Calculated properties

DFT-PBE gives the MoTaCN(112̄0) surface in P3m1 (8.8 Å film) a surface energy of 2.5 J/m2. DFT-PBEsol gives the (11-20) surface of AlB2-type ScB2 in P6/mmm (9.4 Å film) a work function of 3.8 eV. When it is measured, the work function is 5 eV (single crystal, (11-20) face, synchrotron X-ray photoemission). HSE06@PBE gives the CaAl2Si2-type Cd₂BaAs₂(101̄1) surface (6.9 Å film) an electron affinity of 3.4 eV. DFT-PBEsol predicts that the Au₅Li₂(100) surface in C2/m (9.4 Å film) (remark: doubtful) has a density of states within about 0.2 eV of the Fermi level of 0.266 states/eV per atom. DFT-PBE gives α-Ga₂O₃ in R3̄c a calculated band gap of 2.8 eV. Experiment gives it a band gap of 5.1 eV (α, corundum). DFT (r2SCAN) predicts that the Na₂KAsO₄(100) surface in I4̄2m (8.6 Å film) has a mean distance to the nearest neighbour of 1.953 Å, a distance between the film's outermost nuclei of 7.567 Å and a shortest distance between two atoms of 1.677 Å. DFT (r2SCAN) gives the (010) surface of WGeSi in Cmcm (4.0 Å film) (remark: doubtful: it includes the strain energy of another functional's geometry) a surface energy of 1.7 J/m2. WC gives NiRuSi₂ in P2₁ (remark: doubtful: it includes the strain energy of another functional's geometry) an energy of formation of -0.7 eV/atom.